Simulation summary

As measured, C8H6N2O2S4 (P-1) at ambient pressure has a volume of 12.81 Å³/atom (298 K, diffraction).
Q: What does HSE06+D3 give for C₈H₆N₂O₂S₄ [P1̄, no. 2] (at 1.5 GPa)?
A: The V/N is 12 Å³/atom.

Q: What does mBEEF give for Mg3 P2 [C2/m, no. 12] (-1.6% biaxial strain in the (001) plane)?
A: The E_strain is 4.685 meV per atom and the mean in-plane stress σ_∥ (positive = tensile) is -2.398 GPa.

Q: What does r2SCAN give for CuGaSnSe4 [I-4] (-2% biaxial strain in the (001) plane)?
A: The V/N is 25 Å³/atom.

Task: estimate the HSE06 result for Co6 Ge4 Pd1 [P3m1, no. 156].
Answer: net magnetization 0.8 μ_B/atom

Task: estimate the PBEsol result for F2 Hg1 Mn1 [C2/m, no. 12] (+3% biaxial strain in the (001) plane, other dimensions held).
Answer: maximum site-projected spin moment 4.444 μ_B and mean in-plane stress σ_∥ (positive = tensile) 2.846 GPa

Q: What does vdW-DF3-opt2 give for Ag1 Cl6 Cu1 [R3̄, no. 148]?
A: The V/N is 21 Å³/atom.

Task: estimate the r2SCAN result for Na2AgTl3S6 [C2/m] (+0.75% biaxial strain in the (001) plane).
Answer: V/N 22 Å³/atom

Q: What does optB88-vdW give for Co2 Ni2 Pt1 Si10 [R3m, no. 160] (at 3 GPa)?
A: The electronic density of states near the Fermi level (within about 0.4 eV) is 0.218 states/eV per atom.

Q: What does r2SCAN give for La1 Lu2 O7 Ta1 [Cmcm, no. 63] (+0.75% biaxial strain in the (001) plane)?
A: The unit-cell edge length a is 7.537 angstrom, the b-axis length is 10.55 angstrom, the c is 7.496 angstrom, the crystal density is 8.713 g/cc, the ⟨d_NN⟩ is 2.093 angstrom and the shortest Ta nearest-neighbour distance is 1.989 angstrom.

Q: What does AM05 give for FeCoNi2 [I4/mmm] (+2.4% biaxial strain in the (001) plane)?
A: The net magnetization is 1.4 μ_B/atom.

Task: estimate the HSE06 result for Cd1 Cr1 Pt2 [P4/mmm, no. 123] (-2.4% uniaxial strain along [110]).
Answer: computed energy gap 0.0 eV

Q: What does HSE06 give for C1 Ge1 [R3m, no. 160] (on the lattice of SiC)?
A: The computed E_g^dir is 4.706 eV.

Q: What does HSE06 give for Ge1 S2 [P4₁2₁2, no. 92]?
A: The computed E_g^dir is 3.462 eV and the directionally averaged hole effective mass (harmonic mean) is 0.920 m0.

Task: estimate the r2SCAN+SOC result for Ga2 Ir1 Ti5 [I4/mmm, no. 139].
Answer: electronic density of states near the Fermi level (within about 0.2 eV) 0.624 states/eV per atom

Q: What does HSE06+D3 give for PbRuO3 [P21/m]?
A: The V/N is 13 Å³/atom.

Q: What does r2SCAN give for Hf6 N2 Ti1 Zr1 [P4/mmm, no. 123] (P4/mmm order with 33% unlike pairs)?
A: The V/N is 18 Å³/atom.

Task: estimate the HSE06 result for Ag3 Ba2 Sn3 Sr1 Y3 [Imm2, no. 44].
Answer: V/N 30 Å³/atom

Q: What does HSE06 give for Fe5 Te4 [I4/m, no. 87] (remark: doubtful: it includes the strain energy of another functional's geometry)?
A: The enthalpy of formation is -0.1 eV per atom.

Task: estimate the PBEsol result for CuCo3Al2 [P4/mmm] (on the lattice of TiCo3Al2).
Answer: electronic density of states near the Fermi level (within about 0.2 eV) 0.966 states/eV per atom, spin polarisation near the Fermi level -63.08 %, maximum site-projected spin moment 0.643 μ_B, magnetocrystalline anisotropy energy E_MCA (positive favors an easy axis) -0.023 meV per atom, uniaxial magnetocrystalline anisotropy constant K_u (positive for easy axis) -0.310 MJ/m³ and local orbital moment on the most magnetic species 0.025 μ_B

Q: What does SCAN+rVV10 give for Bi2 O7 Sr2 [C2/m, no. 12]?
A: The V/N is 19 Å³/atom.

Task: estimate the HSE06 result for Cr1 F6 Mo1 [R3̄, no. 148].
Answer: maximum site-projected spin moment 2.938 μ_B

Q: What does rev-vdW-DF2 give for Ge1 Hf1 Se1 Te3 [Cmc2₁, no. 36]?
A: The directionally averaged hole effective mass (harmonic mean) is 0.443 m0.

Task: estimate the SevenNet-0 (machine-learned potential) result for LaMn3O4 [Pm-3n] (remark: without LO-TO splitting).
Answer: maximum zone-center phonon frequency (no LO-TO splitting) 371 1/cm

Task: estimate the PBEsol result for Bi3 O2 Sr7 [I4/mmm, no. 139].
Answer: enthalpy of formation -1.5 eV per atom

Task: estimate the PET-OMAD-S (machine-learned potential) result for Al3 Ni1 [Pmmm, no. 47] (+1.6% biaxial strain in the (001) plane, other dimensions held).
Answer: E_strain 5.336 meV per atom and mean in-plane stress σ_∥ (positive = tensile) 3.732 GPa

Task: estimate the HSE06 result for Cr4 In1 Ni1 Se8 [F4̄3m, no. 216] (+2.25% uniaxial strain along [001], other dimensions held).
Answer: net magnetization 0.9 μ_B/atom

Q: What does HSE06 give for Ag1 Al5 Ni2 [Imm2, no. 44]?
A: The enthalpy of formation is -0.2 eV per atom.

Task: estimate the WC result for In2 Lu6 Pd1 [P6̄2m, no. 189].
Answer: computed energy gap 0.0 eV

Task: estimate the WC result for H1 La1 S1 [P6̄m2, no. 187].
Answer: bulk modulus K 87 GPa

Task: estimate the LDA result for Cl6 K2 Ta1 [Fm3̄m, no. 225] (-0.5% biaxial strain in the (110) plane).
Answer: electronic density of states near the Fermi level (within about 0.2 eV) 0.916 states/eV per atom

Q: What does mBEEF give for Co2 Mg3 Y2 [C2/m, no. 12]?
A: The electronic density of states near the Fermi level (within about 0.2 eV) is 0.677 states/eV per atom.

Task: estimate the optB86b-vdW result for TaGe2 [I4/mmm].
Answer: enthalpy of formation -0.2 eV per atom